DFT results

compound	space group	case	method	remark	result	experiment
La1 Ru1 Si1	P4/nmm, tetragonal	-	r2SCAN	-	net magnetization 0.00 μB/atom	-
Pd1 Pt1 Si2(101)	Pmn21, orthorhombic	-	RPA, on RPBE's structures	-	E_ads(H) from the RPA -0.66 eV; CO adsorption energy (RPA) -0.15 eV; RPA adsorption energy of H relative to that of CO -0.51 eV	-
B2 O6 Pd1 Zn1	R-3, rhombohedral	-	HSE06	-	computed bandgap 3.33 eV	-
Al1 Ga1 Gd1 Lu1 O6	P-1, triclinic	-	HSE06	the magnetic order is undecided	net magnetization 0.00 μB/atom	-
Pt4 Si7	Pnma, orthorhombic	-	r2SCAN	-	ρ_calc 9.09 g/cm3; energy above the convex hull of competing phases 61 meV atom⁻¹; cohesive energy (E_coh) 5.48 eV per atom; DOS at the Fermi level 0.29 per eV per atom	-
Ga1 In1 S2	Pmn21, orthorhombic	-	r2SCAN	-	computed bandgap 2.29 eV	-
Mg1 S2 Sr1	R-3m, rhombohedral	-	r2SCAN+rVV10	-	minimum interband spacing to the next-higher band over near-edge electron states 1.69 eV; smallest principal value of the conduction-band effective mass tensor 0.44 m0; electron effective mass in the heaviest direction 0.45 m0; absolute CBM offset between spin channels 0.00 eV; interband spacing to the next-higher band at the electron band edge 1.71 eV; closest approach in energy of the top valence band to the next lower band around the VBM 0.15 eV	-
In1 La1 O12 Sb2 Ti2	P2/c, monoclinic	-	r2SCAN	-	ρ_calc 5.75 g/cm3; energy above the convex hull of competing phases 14 meV atom⁻¹; cohesive energy (E_coh) 5.59 eV per atom	-
Hf5 N4 Sn2	P63/mmc, hexagonal	-	r2SCAN	-	formation energy from the elements -1.39 eV per atom	-
Se1 Zn1	Pnnm, orthorhombic	-	HSE06	-	computed minimum vertical gap between the valence and conduction bands 2.52 eV	Se1 Zn1 (F-43m): band gap 2.58 eV (298 K)
Cu1 Nd3 S7 Si1	P63, hexagonal	-	DD-r2SCANH	4f levels left out	computed bandgap 2.77 eV	-
C32 Ti31 Tm1	C2/m, monoclinic	-	r2SCAN	-	DOS at the Fermi level 0.124 per eV per atom	-
Sc16Pt7Ge8	Pm	-	r2SCAN	-	formation energy from the elements -1.08 eV per atom	-
Ru3BiSb5	Pmn21	-	HSE06	-	computed minimum vertical gap between the valence and conduction bands 0.84 eV	-
HgSc2Se2S2	P-3m1	-	r2SCAN+rVV10	-	computed minimum vertical gap between the valence and conduction bands 1.76 eV	-
Pb2 Rh1 Ru2 Ti4	I4/mmm, tetragonal	-	r2SCAN	-	computed bandgap 0.00 eV	-
Ge1 O7 Zr3	C2/c, monoclinic	-	r2SCANh	-	formation energy from the elements -3.30 eV per atom	-
AlAsI4Br2	P-1	-	r2SCAN+rVV10	-	ρ_calc 4.35 g/cm3; energy above the convex hull of competing phases 20 meV atom⁻¹; cohesive energy (E_coh) 2.57 eV per atom	-
Mo1 O6 W1	P2/m, monoclinic	-	r2SCAN+U	-	net magnetization 0.00 μB/atom	-
Cl1 Li1 Mg4 S4	I4/mmm, tetragonal	-	r2SCAN+rVV10	-	net magnetization 0.00 μB/atom	-
Ga2Al7	P-3m1	-	r2SCAN	-	net magnetization 0.00 μB/atom	-
pyrochlore Sc2Si2O7	Fd-3m	compare: structure	LDA	-	V_LDA 8.85 Å^3/atom; LDA formation energy -3.546 eV per atom	Sc2Si2O7 (C2/m): volume 11.47 Å³/atom (diffraction)
Li3 Mg5 O32 Si2 Ti14	P1, triclinic	-	r2SCAN+U	-	V/N 10.8 Å^3/atom	-
Al1 Br5 Hg2	C2221, orthorhombic	-	HSEsol	-	V/N 38.3 Å^3/atom	-